Experiment gives Al3Lu (Pm-3m) a band gap of 0 eV (a metal, no gap).
Task: estimate the r²SCAN+D4 result for hexagonal Al$_3$Lu (P6$_3$/mmc).
Answer: computed electronic band gap 0.0 eV